Q: What does hybrid DFT (HSE06) give for HgPbS2 in P-4m2 (at 0.5 GPa)?
A: The cell length a is 4.384 Å, the c-axis lattice parameter is 6.308 Å, the theoretical density is 6.463 g cm⁻³, the average nearest-neighbour interatomic distance is 2.643 Å, the distance from sulfur to the closest atom in its first coordination shell is 2.581 Å and the longest S bond length in the first coordination shell is 2.832 Å.

As measured, LaTaO4 (Cmc21) has a = 3.946, b = 14.706, c = 5.664 Å (diffraction, on the paper's own axes).
Q: What does hybrid DFT (HSE06) give for the lanthanum tantalum oxide LaTaO₄ in Cmc2₁, #36 (biaxial ε∥ = +1.5%, (100) plane)?
A: The cell length a is 3.913 Å, the length of lattice vector b is 15.02 Å, the c-axis lattice parameter is 5.720 Å, the theoretical density is 7.583 g cm⁻³, the average nearest-neighbour interatomic distance is 2.028 Å and the distance from lanthanum to the closest atom in its first coordination shell is 2.401 Å.

In experiments on Gd2Si2O7 (phase not stated) at ambient pressure, the density is 5.34 g/cm³.
Task: estimate the DFT (PBEsol) result for Gd₂Si₂O₇ in C2/m, #12 (P = 10 GPa).
Answer: cell length a 6.904 Å, length of lattice vector b 8.603 Å, c-axis lattice parameter 4.644 Å, theoretical density 5.898 g cm⁻³, average nearest-neighbour interatomic distance 1.726 Å and distance from oxygen to the closest atom in its first coordination shell 1.605 Å

When BaPdSi3 (I4mm) is measured, a = 4.396 Å (X-ray powder diffraction).
Q: What does DFT (r2SCAN) give for the barium palladium silicide BaPdSi₃ in I4mm, #107?
A: The cell length a is 4.408 Å, the c-axis lattice parameter is 10.27 Å, the theoretical density is 5.462 g cm⁻³ and the average nearest-neighbour interatomic distance is 2.661 Å.

Q: What does DFT (r2SCAN) give for the indium aluminum nitride In₂AlN₃ in P3m1, #156?
A: The cell length a is 3.381 Å, the c-axis lattice parameter is 8.388 Å, the theoretical density is 5.973 g cm⁻³, the average nearest-neighbour interatomic distance is 2.017 Å, the distance from nitrogen to the closest atom in its first coordination shell is 1.857 Å and the longest N bond length in the first coordination shell is 2.189 Å.

Q: What does DFT (r2SCAN) give for RbBe2F5 in C2?
A: The cell length a is 8.184 Å, the length of lattice vector b is 4.475 Å, the theoretical density is 2.934 g cm⁻³, the average nearest-neighbour interatomic distance is 1.684 Å, the β (conventional cell) is 94.75 degrees and the distance from beryllium to the closest atom in its first coordination shell is 1.489 Å.

Q: What does DFT (r2SCAN) give for CrRh4CuGa2 in P4/mmm (at 2.5 GPa)?
A: The cell length a is 4.188 Å, the c-axis lattice parameter is 5.984 Å, the theoretical density is 10.54 g cm⁻³, the average nearest-neighbour interatomic distance is 2.573 Å, the distance from copper to the closest atom in its first coordination shell is 2.575 Å and the longest Cu bond length in the first coordination shell is 2.575 Å.

Task: estimate the r2SCAN+D3(BJ) result for HfTiS2Se2 in P1.
Answer: cell length a 3.587 Å, length of lattice vector b 6.216 Å, c-axis lattice parameter 6.958 Å, theoretical density 5.594 g cm⁻³, average nearest-neighbour interatomic distance 2.478 Å and avg. distance from Ti to its 6 NNs 2.510 Å